{"formula": "MgHg2Te3", "sg": "Cmc21", "xc": "HISS", "calculated E_g^dir [eV]": 1.390, "directionally averaged hole effective mass (harmonic mean) [m0]": 0.257}
{"formula": "ordered MgS0.5Se0.5", "sg": "Pmmn", "xc": "HSE06@PBE", "calculated E_g^dir [eV]": 2.974}
{"formula": "ordered Sr0.5Ca0.5O", "sg": "P4/mmm", "xc": "HSE06", "calculated E_g^dir [eV]": 4.937}
{"formula": "RaAg2SnS4", "sg": "I222", "case": "(010) surface, 14.5 Å slab", "xc": "HSE06", "calculated E_g^dir [eV]": 2.119}
{"formula": "ordered Mg0.25Hg0.25Zn0.5S", "sg": "R3m", "xc": "HSE06", "calculated E_g^dir [eV]": 2.002}
{"formula": "KTlO2", "sg": "R-3m", "case": "(11-20) surface, 6.9 Å film", "xc": "r2SCAN", "calculated E_g^dir [eV]": 1.858}
{"formula": "AgBr", "case": "(110) film, about 14 Å thick", "xc": "HSEsol", "calculated E_g^dir [eV]": 2.042}
{"formula": "Li5CuO4", "case": "(100)-cut slab, approximately 10 Å thick, indexed in the ordered unit cell, with Na on the outermost Li sites", "xc": "HSE06", "calculated E_g^dir [eV]": 2.224}
{"formula": "Rb2TeBr4I2", "sg": "I4/m", "xc": "GW (G₀W₀@PBEsol)", "calculated E_g^dir [eV]": 3.490}
{"formula": "BiSBr", "sg": "P21/m", "case": "atomically thin sheet, 5 monolayers", "xc": "HSE06+D3", "calculated E_g^dir [eV]": 2.632, "observed": "BiSBr (Pnma): smallest direct gap = 1.97 eV (nanostructure, diffuse reflectance)"}
{"formula": "Ba2ThAg2Se5", "sg": "C2/m", "xc": "HSE06", "calculated E_g^dir [eV]": 2.098}
{"formula": "Sc6TaO12", "sg": "R-3", "case": "(11-20) surface, 9.2 Å film", "xc": "PBEsol", "calculated E_g^dir [eV]": 3.363}
{"formula": "Mg2Zn3S5", "sg": "I-4m2", "case": "(100) surface, 7.7 Å film", "xc": "HSE06", "calculated E_g^dir [eV]": 3.838}
{"formula": "BaYAgSe3", "sg": "Cmcm", "case": "(110) surface, 8.1 Å slab", "xc": "PBEsol", "calculated E_g^dir [eV]": 1.909}
{"formula": "ordered Mg0.25Hg0.5Zn0.25S", "sg": "R3m", "xc": "HSE06", "calculated E_g^dir [eV]": 1.547}
{"formula": "Hf2CN4", "sg": "P-3m1", "case": "(10-11) surface, 14.2 Å slab", "xc": "HSE06", "calculated E_g^dir [eV]": 3.883}
{"formula": "PbSnSSe", "sg": "P21/m", "case": "(010) surface, 6.3 Å slab", "xc": "PBEsol", "calculated E_g^dir [eV]": 0.670}
{"formula": "SrSn2Te3", "sg": "P-3m1", "xc": "HSE06", "calculated E_g^dir [eV]": 1.057}
{"formula": "Cd2HgS2Se", "sg": "Imm2", "case": "(010) surface, 6.3 Å slab", "xc": "HSE06", "calculated E_g^dir [eV]": 2.021}
{"formula": "ScBi3Se6", "sg": "P21/m", "case": "(010) surface, 8.0 Å slab", "xc": "HSE06", "calculated E_g^dir [eV]": 1.563}
{"formula": "PbGeTeO6", "sg": "P312", "case": "(11-20) surface, 7.7 Å slab", "xc": "HISS+SOC", "calculated E_g^dir [eV]": 4.556}
{"formula": "Al4GaP3As2", "sg": "Cm", "case": "(010) surface, 5.9 Å film", "xc": "PBEsol", "calculated E_g^dir [eV]": 0.576}
{"formula": "InGaAlP3", "sg": "Cc", "case": "(010) surface, 5.9 Å slab", "xc": "HISS", "calculated E_g^dir [eV]": 1.740}
{"formula": "ordered Rb0.5K0.5Au", "sg": "Amm2", "case": "(110) surface, 10.0 Å slab", "xc": "PBEsol", "calculated E_g^dir [eV]": 0.358}
{"formula": "Rb2ZnAsH", "sg": "P21/m", "case": "(010) surface, 8.4 Å film", "xc": "HSE12s", "calculated E_g^dir [eV]": 1.466}
{"formula": "SnSe", "sg": "I4/m", "case": "(100) surface, 11.4 Å slab", "xc": "HSE06", "calculated E_g^dir [eV]": 2.038, "observed": "bulk SnSe (Pnma): smallest direct gap = 1.3 eV (bulk)"}
{"formula": "Rb2NaRhBr6", "sg": "P-3m1", "case": "(11-20) surface, 11.0 Å slab", "xc": "HSE06", "calculated E_g^dir [eV]": 2.869}
{"formula": "Sr2ZnWO6", "sg": "I4/m", "xc": "r2SCAN", "calculated E_g^dir [eV]": 3.651}
{"formula": "ordered Cd0.5Zn0.5O", "sg": "Pna21", "case": "(010) surface, 3.4 Å slab", "xc": "HLE16", "calculated E_g^dir [eV]": 3.243}
{"formula": "Na3LaCl6", "sg": "R-3", "xc": "HISS", "calculated E_g^dir [eV]": 7.436}
{"formula": "Bi2Se2Te", "sg": "R3m", "case": "atomically thin sheet, 1 layer thick", "xc": "HISS", "calculated E_g^dir [eV]": 1.905, "observed": "bulk Bi2Se2Te (alloy, R-3m): band gap = 0.25 eV (ARPES at 10-80 K)"}
{"formula": "MgBe2P2", "sg": "P-3m1", "case": "(10-11) surface, 14.0 Å film", "xc": "SOGGA", "calculated E_g^dir [eV]": 1.494}